Computed values

Compound	Symmetry	Case	Functional	Remark	Result	experimental value
Ge5Si	Imm2	-0.5% biaxial strain in the (001) plane	PBEsol	-	calculated band-gap energy 0.29 eV	-
MgZnO2	P3m1	-3% biaxial strain in the (0001) plane	PBEsol	-	lowest zone-centre optic mode frequency (negative when imaginary) 113.6 1/cm; direction-averaged optical dielectric constant 3.759	-
RuWCN	P63mc	-	LAK	doubtful: it includes the strain energy of another functional's geometry	ΔH_f 0.26 eV per atom	-
thortveitite-type Y2Si2O7	-	-	PBE	-	unit cell dimension a 6.917 Å; b-axis lattice constant 9.065 Å; c lattice constant 4.780 Å; ρ_calc 3.919 g/cm3; average distance from each atom to its closest neighbor 1.755 Å; ∠(a, c) of the conventional cell 102.0 °	a = 6.875, b = 8.97, c = 4.721 Å (powder diffraction, on the paper's own axes), density 4.05 g/cm³ (keiviite, monoclinic, thortveitite group)
ordered GaTe0.25Se0.5S0.25	Cm, monoclinic	-	PET-OMat-S (machine-learned potential)	-	average volume per atom 25.5 Å³ per atom	-
ordered Ge1.5Si1.5N4	C2, monoclinic	+1% isotropic strain within the (010) plane	PBEsol	-	unit cell dimension a 9.463 Å; b-axis lattice constant 6.568 Å; c lattice constant 6.644 Å; ρ_calc 4.666 g/cm3; average distance from each atom to its closest neighbor 1.769 Å; shortest N–neighbor distance in the first coordination shell 1.737 Å	-
wurtzite CdS	P6_3mc, hexagonal	+2% biaxial strain parallel to (0001), zero out-of-plane strain	HSE06@PBE	-	calculated band-gap energy 2.02 eV	unstrained CdS (P63mc): band gap 2.58 eV (at 1.3 K)
RbC8	P6/mmm, hexagonal	-3% isotropic strain within the (0001) plane	CHGNet 0.3.0 (machine-learned potential)	-	average volume per atom 14.3 Å³ per atom	-
Sc2InN3	P-3m1, trigonal	+2% biaxial strain parallel to (10-10), zero out-of-plane strain	r²SCAN+D3(BJ)	doubtful	m_e* 0.57 m_0	-
zinc-blende InSb	F-43m	+3% biaxial strain in the (001) plane	PBEsol	-	ρ_calc 5.526 g/cm3; average distance from each atom to its closest neighbor 2.850 Å; shortest In–neighbor distance in the first coordination shell 2.850 Å; maximum first-shell In–neighbour separation r_max 2.850 Å; strain component in the direction normal to (001) -3.379 %	unstrained InSb (cubic -43m, F-43m): density 5770 kg/m³, or 5.77 g/cm³
MoRu	P-6m2, hexagonal	pressure: 5 GPa	PBEsol	without LO-TO splitting	maximum zone-center phonon frequency (no LO-TO splitting) 177 1/cm	-
Mn2FeCo	Pmm2, orthorhombic	-	MEAM (force field)	-	compression modulus 169 GPa	-
HfNbC2	P4/mmm, tetragonal	-	PET-MAD-S 1.6 (machine-learned potential)	-	compression modulus 252 GPa	-
Cd5ZnS2Se4	P3m1, trigonal	-	PET-OMat-S (machine-learned potential)	-	ΔH_f -0.63 eV per atom	-
ordered Si0.5Ge0.5	P6_3/mmc, hexagonal	-	PET-OMat-S (machine-learned potential)	-	average volume per atom 18.4 Å³ per atom	-
Ge2SiC	P-4m2	-2% biaxial strain in the (001) plane	GFN1-xTB (tight binding)	-	density of electronic states g(E) within roughly 0.2 eV on either side of the Fermi level 0.106 states/eV per atom; strain energy 7.510 meV atom⁻¹; mean biaxial stress (tension positive) -3.395 GPa	-